First-principles data

[r2SCAN meta-GGA] hexagonal Be₅Sc (space group P6/mmm): volume = 10.4 Å³ per atom
[DFT (PBEsol)] rhombohedral Si₅C₄Sn (space group R3m), under an applied pressure of 10 GPa: density of states within about 0.2 eV of the Fermi level = 0.264 states/eV per atom
[DFT (PBEsol)] Sn2GeSi (space group R3m), -3% uniaxial strain along [0001], other dimensions held (remark: doubtful): mean Fermi velocity = 4.447 10⁵ m/s
[rigid-ion Morse (force field)] orthorhombic Fe₂TiO₅ (ferric titanate) (space group Cmc2₁), -1.5% strain applied along the [100] axis: volume = 11.0 Å³ per atom [experiment: unstrained Fe2TiO5 (C2/c): volume = 10.43 Å³/atom (diffraction)]
[vdW-DF-cx] monoclinic HfPtTe₄ (space group P2/m): density of states within about 0.2 eV of the Fermi level = 0.371 states/eV per atom
[DFT (PBEsol)] tetragonal KAgTe (space group P4/nmm), +0.5% strain applied along the [100] axis: volume = 29.3 Å³ per atom
[DFT (PBE)] tetragonal Ni₉Al₃C (space group P4/mmm), under an applied pressure of 9 GPa: lattice constant a = 3.659 Å, lattice constant c = 10.35 Å, density = 7.447 g/cm³, mean distance to the nearest neighbour = 2.210 Å, shortest distance from Al to its first shell of neighbours = 2.440 Å, longest distance from Al to its first shell of neighbours = 2.640 Å
[HSE06@PBE] tetragonal HfZr₃O₈ (space group P4̄m2), (110) biaxial strain, ε = +1.6%: calculated smallest direct gap = 6.142 eV
[DFT (PBEsol)] Bi3SbTe6, sheet, +1.6% biaxial strain in its plane: mean electron effective mass = 0.09 electron masses
[DFT (PBE)] rhombohedral TaW₂Fe₉ (space group R3̄m): calculated gap between filled and empty bands at the mesh's k-points, which can be wider than the band gap (0 if under 0.1 eV) = 0.00 eV
[r²SCAN+rVV10] tetragonal In₂FeF₄ (space group I4/mmm): density of states within about 0.2 eV of the Fermi level = 0.549 states/eV per atom, spin polarisation near the Fermi level = -93.47 %, largest spin moment on one atom = 3.472 μB
[GFN1-xTB (tight binding)] orthorhombic AlB₅As₆ (space group Amm2): volume = 17.4 Å³ per atom
[HSE06 hybrid DFT] rhombohedral Ag₂TaNbO₆ (space group R3), (0001) biaxial strain, ε = -3%: calculated smallest direct gap = 2.847 eV
[MACE-MPA-0 (machine-learned potential)] monoclinic La₂Ru₃Fe₃Si₄ (space group P2/m), -1.5% strain applied along the [010] axis: volume = 16.1 Å³ per atom
[DFT (PBE)] monoclinic CoPtGeSi (space group P2₁), -1.2% strain applied along the [100] axis: longest distance from Pt to its first shell of neighbours = 2.962 Å, mean transverse strain = 0.534 %
[DFT (PBE)] Zr10Al3As3 (space group P-62m): density of states within about 0.4 eV of the Fermi level = 0.604 states/eV per atom